Simulation summary

According to r2SCANh, Si (Ia-3) (+3% uniaxial strain along [001]) has an energy relative to the unstrained structure of 9.261 meV/atom and a stress along the uniaxial loading direction (positive for tension) of 5.558 GPa.
At the PET-OMAD-S (machine-learned potential) level, InHCl (#139) (external pressure of 6 GPa) shows a volume per atom of 17.6 Å³/atom.
At the LDA level, Sc2GaAl3P6 (#157) shows a ΔE_f of -0.64 eV per atom.
According to r2SCAN+D3(BJ), Zr3V3C5N (#123) has an electronic density of states near the Fermi level (within about 0.4 eV) of 0.427 states/eV per atom and a highest spin moment of any atom of 1.376 Bohr magnetons.
According to r2SCAN, KInGe2O6 (#15) has an a-axis lattice constant of 10.35 Å, a lattice parameter b of 9.528 Å, a cell length c of 5.636 Å, a theoretical density of 4.891 g/cm3, a mean NN distance of 1.876 Å and a β (conventional cell) of 105.0 deg.
At the MACE-MPA-0 (machine-learned potential) level, Y2PtN2 (I4/mmm) shows a ΔE_f of -1.39 eV per atom.
At the rev-vdW-DF2 level, AlSiTe (#166) shows a second-order elastic constant C13 of 10.05 GPa, a second-order elastic constant C33 of 39.79 GPa, a second-order elastic constant C44 of 12.04 GPa and a ν_H of 0.227.
According to MS-PBEl, YScV2O8 (#82) (-1.5% (001) biaxial strain) has a volume per atom of 11.3 Å³/atom.
According to HSE06, Cu2ZnSiS4 (Pc) (remark: without LO-TO splitting) has a highest-frequency Γ mode without LO–TO splitting of 526 1/cm.
According to HSE06, ordered AlP0.5Sb0.5 (#26) has a calculated minimum direct energy gap of 1.462 eV.
At the PBEsol level, Ca2Zn4Si3Ge (Amm2) (remark: doubtful: it relaxed to a cell whose proportions differ from the given one's by over 8%) shows an electronic density of states near the Fermi level (within about 0.4 eV) of 0.250 states/eV per atom, a highest Γ-point phonon frequency of the simulation cell of 443.5 1/cm and a ΔE_mix vs. I4/mmm CaZn2Si2 and I4/mmm CaZn2Ge2 of 1.726 meV/atom.
At the r2SCAN level, β-ZrSi (#63) (+1.2% uniaxial deformation along [010]) shows a volume per atom of 17.8 Å³/atom. In experiments on unstrained ZrSi (Cmcm), the volume is 17.49 Å³/atom (diffraction).
At the HSE06+D3(BJ) level, Bi3AsSe3Te3 (#160) shows a calculated band gap E_g of 0.81 eV.
At the r2SCAN level, ZrAuLi (I4mm) (on the lattice of ZrAuCu) shows a calculated band gap E_g of 0.00 eV.
According to WC, YAuAgMg (#216) has a lowest optical-branch frequency at the BZ center (negative for an imaginary mode) of 76.20 1/cm.
According to r2SCAN, BaSr3Zn4O8 (#6) has a conduction-band effective mass of 0.34 m0.
At the HSE06 level, TaWSi2 (#38) shows an electronic density of states near the Fermi level (within about 0.2 eV) of 0.381 states/eV per atom, a mean magnitude of the group velocity on the Fermi surface of 4.676 10⁵ m/s, a G_Hill of 98.23 GPa, a Young's modulus E in the Hill approximation of 257.2 GPa, a ν_H of 0.309 and a longitudinal wave velocity of the polycrystalline aggregate of 5.457 km/s.
According to r2SCAN, YGaF6 (#148) (fixed InGaF6 cell) has a mean NN distance of 1.915 Å and an average distance from the Y site to its 6 nearest neighbors of 2.171 Å.
At the PBEsol level, MgHgS2 (R-3m) (at 4 GPa) (remark: without LO-TO splitting) shows a highest-frequency Γ mode without LO–TO splitting of 406 1/cm.
According to PBEsol, BaIrBr6 (#166) has a volume per atom of 28.9 Å³/atom.
According to PBEsol, LaAgIn5 (P4/mmm) has a bulk elastic modulus of 60 GPa.
At the PBEsol level, NaInS2 (#164) shows a volume per atom of 20.9 Å³/atom. When NaInS2 (R-3m) is measured, the volume is 20.76 Å³/atom (diffraction).
At the r2SCAN level, ZrTi3B2S2 (P3m1) shows a ΔE_f of -1.26 eV per atom.
According to PBEsol, Ti2VAlN2 (#44) has a bulk elastic modulus of 191 GPa.
According to r2SCAN, Ba2ZrSnO6 (#225) has a theoretical density of 6.668 g/cm3, a mean NN distance of 2.248 Å, an a-axis lattice constant of 8.331 Å and an average distance from the Zr site to its 6 nearest neighbors of 2.095 Å.
According to HSE06, Ca2AlBiO6 (#87) (fixed Sr2AlBiO6 cell) has a calculated minimum direct energy gap of 2.471 eV.
At the r2SCAN level, CsCl-type CsI (Pm-3m) (at 0.5 GPa) shows a calculated minimum direct energy gap of 4.688 eV. As measured, CsI (B2 (CsCl type), Pm-3m) has a band gap of 6.4 eV (at zero pressure).
According to r2SCAN+rVV10, h-BN (+0.5% uniaxial deformation along [11-20]) (remark: without LO-TO splitting) has a highest-frequency Γ mode without LO–TO splitting of 1356 1/cm. Experiment gives unstrained BN (hexagonal, P63/mmc) a highest zone-centre phonon of 1370 cm⁻¹ (Lorentz oscillator parameters from literature infrared data).
At the r2SCAN0 level, K4OI2 (I4/mmm) shows a calculated band gap E_g of 3.53 eV.
At the r2SCAN level, TaPt (#63) (-1.5% (010) biaxial strain) (remark: without LO-TO splitting) shows a highest-frequency Γ mode without LO–TO splitting of 199 1/cm.
According to HSE06, In2Al2AsP3 (#156) has a calculated minimum direct energy gap of 1.689 eV.
At the r2SCAN level, Ta2Nb2CN (#156) (+2% (11-20) biaxial strain) shows a calculated band gap E_g of 0.00 eV.